We ran DFT-r2SCAN on a freestanding sheet of HfSnSeS3 (+1.6% in-plane uniaxial strain perpendicular to the shortest lattice vector) and found that its calculated band gap is 0.5 eV. When intermetallic TiTaRu2 (space group Pmma, #51) is calculated with DFT-r2SCAN (remark: doubtful: it includes the strain energy of another functional's geometry), the formation energy is -0.6 eV/atom. When ordered Cs0.75Rb0.25F (space group Cmmm, #65) is calculated with DFT-PBE, the volume is 27 Å³/atom. We ran DFT-PBE on BaCd2CTe (space group P3m1, #156) and found that its shear modulus (Hill average) is 21.80 GPa, its Young's modulus (Hill average) is 56.28 GPa, its elastic constant C11 is 66.85 GPa, its elastic constant C12 is 33.20 GPa, its elastic constant C13 is 30.17 GPa and its elastic constant C33 is 84.50 GPa. We ran PET-OMat-S (machine-learned potential) on ordered Sn0.25Si0.75 (space group P3m1, #156) and found that its volume is 24 Å³/atom. We ran DFT-PBEsol on the lead tin ruthenium oxide Pb3SnRu2O9 (space group P4/mmm, #123) ((110) plane strained biaxially by +0.5%) and found that its net magnetic moment is 0.2 μB/atom. When the vanadium niobium nitride VNb2N3 (space group P-6m2, #187) is calculated with DFT-PBEsol, the formation energy is -1.3 eV/atom. We ran PET-MAD-S 1.6 (machine-learned potential) on MoSi2-type Hf2Cu (space group I4/mmm, #139) (uniaxial strain ∥ [001]: -1.2%) and found that its lowest optical phonon at the zone centre (negative if imaginary) is 125.4 cm⁻¹. Measurements on GaAs (F-43m) find a highest zone-centre phonon of 269.1 cm⁻¹ (polycrystal, 295 K, micro-Raman). We ran PBE+SOC on gallium(III) arsenide (GaAs) (remark: without LO-TO splitting) and found that its highest zone-center phonon frequency is 244 cm-1. We ran GFN1-xTB (tight binding) on Al4P2AsSb (space group R3m, #160) and found that its shear modulus (Hill average) is 16.78 GPa, its Young's modulus (Hill average) is 46.58 GPa, its elastic constant C11 is 108.3 GPa, its elastic constant C12 is 60.20 GPa, its elastic constant C13 is 39.94 GPa and its elastic constant C33 is 127.8 GPa. When intermetallic BaPtCd (space group P-6m2, #187) is calculated with TPSS, the volume is 29 Å³/atom. When intermetallic Au3Cu3Sn2 (space group Amm2, #38) (+1.5% shear, axes [010] and [100]) is calculated with PET-OMat-S (machine-learned potential), the energy relative to the unstrained cell is 0.145 meV/atom and the shear stress is 0.198 GPa. We ran DFT-PBE on the lead tin oxide PbSnO2 (space group R3m, #160) ((0001) plane strained biaxially by +1.5%) and found that its volume is 19 Å³/atom. In experiments on SrHfO3 (Pnma), the band gap is 6.1 eV (film, spectroscopic ellipsometry). When strontium hafnium oxide (SrHfO3) (space group P4/mbm, #127) is calculated with PBE0@PBE, the calculated smallest direct gap is 6.371 eV. When ordered Sn0.375Si0.125Ge0.5 (space group P3m1, #156) ((11-20) plane strained biaxially by -3.6%) is calculated with PET-OMAD-S+D3(BJ) (machine-learned potential), the energy relative to the unstrained cell is 21.18 meV/atom and the mean in-plane stress, positive in tension is -3.484 GPa. When intermetallic Ni4AgCuSn2 (space group R-3m, #166) (uniaxial strain ∥ [1-100]: +2.4%) is calculated with DFT-PBE, the lattice constant c is 21.22 Å, the density is 9.416 g/cm³, the mean distance to the nearest neighbour is 2.576 Å, the shortest distance from Cu to its first shell of neighbours is 2.538 Å, the longest distance from Cu to its first shell of neighbours is 2.633 Å and the mean transverse strain is -1.061 %.